Task: estimate the DFT (PBE) result for La2MnAlO6 (space group P4/mmm) (at a pressure of 8 GPa).
Answer: mean atomic volume 11.0 Å³/atom

Task: estimate the MACE-MPA-0 (machine-learned potential) result for InGaBSb3 (space group Cm).
Answer: mean atomic volume 27.3 Å³/atom

Q: What does LAK give for FeSi-type OsSi (space group P213)?
A: The mean atomic volume is 13.7 Å³/atom.
In the lab, it shows a volume of 13.22 Å³/atom (diffraction).

Q: What does DFT (PBEsol) give for Cu2AlGaO4 (space group P-31m)?
A: The mean atomic volume is 10.4 Å³/atom.

Q: What does DFT (PBEsol) give for BaPbSn2Se6 (space group P4/mmm)?
A: The mean atomic volume is 28.8 Å³/atom.

Q: What does r2SCAN meta-GGA give for B2 CaCd (space group Pm-3m)?
A: The mean atomic volume is 27.9 Å³/atom.

Q: What does PET-OMat-S (machine-learned potential) give for RuRhCo2 (space group P3m1) (-1.5% (0001) biaxial strain)?
A: The mean atomic volume is 12.3 Å³/atom.

Task: estimate the PBE+D3(BJ) result for CuPt-ordered Ga0.5Al0.5As (-1.5% [1-100] uniaxial strain).
Answer: mean atomic volume 22.7 Å³/atom

Task: estimate the PET-OMat-S (machine-learned potential) result for Mn2NiCuSb2 (space group R3m).
Answer: mean atomic volume 18.1 Å³/atom

Q: What does AM05 give for fluorite HfO2?
A: The mean atomic volume is 10.6 Å³/atom.
When it is measured, the volume is 11.15 Å³/atom (diffraction).

Q: What does DFT (PBEsol) give for ordered Ge0.5Si0.5O2 (space group C2) (-1% (001) biaxial strain)?
A: The mean atomic volume is 15.3 Å³/atom.

Q: What does PET-OMat-S+D3(BJ) (machine-learned potential) give for HfSiC2 (space group P63mc)?
A: The mean atomic volume is 13.1 Å³/atom.

Task: estimate the r2SCAN meta-GGA result for Co2NiCu (space group Pmm2).
Answer: mean atomic volume 10.9 Å³/atom

Q: What does r2SCAN meta-GGA give for body-centered cubic Ni (at a pressure of 4.5 GPa)?
A: The mean atomic volume is 10.4 Å³/atom.
In the lab, Ni (Fm-3m) at ambient pressure shows a volume of 10.94 Å³/atom (293 K, diffraction).

Q: What does PET-OMAD-S (machine-learned potential) give for RuSbS (space group P21/c)?
A: The mean atomic volume is 18.1 Å³/atom.

Q: What does MACE-MPA-0 (machine-learned potential) give for Ba2MnCdO4 (space group P4/mmm)?
A: The mean atomic volume is 18.8 Å³/atom.

Q: What does DFT (PBEsol) give for BeSiAs2 (space group R3m)?
A: The mean atomic volume is 18.7 Å³/atom.

Task: estimate the SevenNet-l3i5 (machine-learned potential) result for CdAg2Ge (space group Fm-3m).
Answer: mean atomic volume 19.5 Å³/atom

Q: What does DFT (PBEsol) give for zinc blende CuO?
A: The mean atomic volume is 11.2 Å³/atom.
Measurements on CuO (C2/c) find a volume of 10.11 Å³/atom (diffraction).

Q: What does GFN1-xTB (tight binding) give for 2H-SiC (space group P63mc)?
A: The mean atomic volume is 11.3 Å³/atom.
Measurements on it find a volume of 10.34 Å³/atom (diffraction).

Task: estimate the rVV10 result for Si2SeCTe5 (space group P3m1).
Answer: mean atomic volume 26.2 Å³/atom

Q: What does MACE-MPA-0 (machine-learned potential) give for BaPbHf2O6 (space group P4/mmm)?
A: The mean atomic volume is 14.6 Å³/atom.

Q: What does DFT (PBEsol) give for kesterite Cu2ZnSnS4?
A: The mean atomic volume is 19.4 Å³/atom.
Measurements on it find a volume of 20.02 Å³/atom (293 K, diffraction).

Q: What does rigid-ion Morse (force field) give for Cr2O3 (space group R-3c) (-0.75% [0001] uniaxial strain)?
A: The mean atomic volume is 9.8 Å³/atom.
Experimentally, unstrained Cr2O3 (R-3c) has a volume of 9.64 Å³/atom (diffraction).

Task: estimate the optB88-vdW result for InBN2 (space group P-6m2).
Answer: mean atomic volume 12.4 Å³/atom

Q: What does DFT (PBE) give for Sn2ZrHfO6 (space group P4/mmm)?
A: The mean atomic volume is 14.4 Å³/atom.

Task: estimate the PET-OMAD-S (machine-learned potential) result for zinc-blende InSb (space group F-43m).
Answer: mean atomic volume 34.6 Å³/atom
Measurements on it find a volume of 34.12 Å³/atom (diffraction).

Task: estimate the DFT (PBE) result for Mn6SnGeC2 (space group P4/mmm) (+2% [001] uniaxial strain).
Answer: mean atomic volume 11.5 Å³/atom

Q: What does PET-OMat-S (machine-learned potential) give for Ga3Al2InSb6 (space group Cm) (+1.6% [100] uniaxial strain)?
A: The mean atomic volume is 25.1 Å³/atom.

Q: What does PET-OMAD-S (machine-learned potential) give for GaB3As2Sb2 (space group P3m1) (at a pressure of 12 GPa)?
A: The mean atomic volume is 16.1 Å³/atom.

Task: estimate the PET-OMat-S (machine-learned potential) result for Ru4C (space group Pm-3m).
Answer: mean atomic volume 12.8 Å³/atom

Q: What does DFT-LDA give for Sn2PtSe6 (space group P-3m1)?
A: The mean atomic volume is 23.1 Å³/atom.